Calculations on trigonal Cu2Ga2Ge in P-3m1 with HISS yield a volume per atom of 15.7 Å^3/atom.
With r2SCAN+SOC, we obtain for tetragonal Ta4CoP in I422 a volume per atom of 15.3 Å^3/atom.
Calculations on InGaZnO4 in R3m (at 2.5 GPa) with DFT-LDA yield a volume per atom of 11.2 Å^3/atom.
In the lab, unstrained Ag (Fm-3m) shows a volume of 17.05 Å³/atom (293 K, diffraction). Calculations on cubic Ag (silver) in Fm-3m (-0.8% strain applied along the [111] axis) with EAM (force field) yield a volume per atom of 17.0 Å^3/atom.
Calculations on CdSnSiO5 in C2/c (at 8 GPa) with r2SCAN+D3(BJ)-ATM yield a volume per atom of 11.4 Å^3/atom.
Calculations on RbKLi2Se2 in P4mm (-3% biaxial strain in the (110) plane) with GGA-PBEsol yield a volume per atom of 23.8 Å^3/atom.
Calculations on orthorhombic GaTaO4 (gallium tantalate) in Cmmm (+2% strain applied along the [010] axis) with HSE06 hybrid DFT yield a volume per atom of 11.1 Å^3/atom.
With HSEsol, we obtain for ScZr2PdCu2Al3 in Amm2 a volume per atom of 16.6 Å^3/atom.
With r2SCAN+SOC, we obtain for MAX-phase V2GaC ((0001) plane strained biaxially by -1.5%) a volume per atom of 11.6 Å^3/atom.
Calculations on tetragonal Li2BeSnS4 in I-4 with GGA-PBEsol yield a volume per atom of 19.4 Å^3/atom.
Calculations on tetragonal Si5C in I-4m2 (at p = 10 GPa) with GFN1-xTB (tight binding) yield a volume per atom of 16.6 Å^3/atom.
With MS-B86bl, we obtain for trigonal RbSrSbCl6 in P312 a volume per atom of 39.6 Å^3/atom.
Calculations on tetragonal LiAg5In2Al4Se12 in I-4 with GGA-PBEsol yield a volume per atom of 24.9 Å^3/atom.
Calculations on tetragonal Mo2Co in I4/mcm with HSE06 hybrid DFT yield a volume per atom of 13.6 Å^3/atom.
Calculations on orthorhombic Ta3In in Cmmm with PET-OMat-S (machine-learned potential) yield a volume per atom of 19.2 Å^3/atom.
Calculations on Ta3WMo2 in P4/mmm with HSE06 hybrid DFT yield a volume per atom of 16.6 Å^3/atom.
Calculations on tetragonal Cd4HgSeTe4 in I-4 (+1.2% strain applied along the [110] axis) with HSE06 hybrid DFT yield a volume per atom of 34.1 Å^3/atom.
With PET-OMAD-S (machine-learned potential), we obtain for rhombohedral Lu5C in R-3m a volume per atom of 23.5 Å^3/atom.
Calculations on rhombohedral Ti4TaV3C4 in R3m with HSE06 hybrid DFT yield a volume per atom of 12.2 Å^3/atom.
Calculations on AgInSn in P63mc with PET-OMat-S (machine-learned potential) yield a volume per atom of 25.4 Å^3/atom.
With HSE06 hybrid DFT, we obtain for tetragonal Cu2MgGeTe4 in I-42m a volume per atom of 28.7 Å^3/atom.
With MACE-MPA-0 (machine-learned potential), we obtain for trigonal CoNiCu in P3m1 a volume per atom of 11.3 Å^3/atom.
Calculations on orthorhombic Ta2Pt3 in Fmmm with MACE-MPA-0 (machine-learned potential) yield a volume per atom of 16.3 Å^3/atom.
Calculations on CuAgB2S2Se2 in C2 with GGA-PBEsol yield a volume per atom of 16.1 Å^3/atom.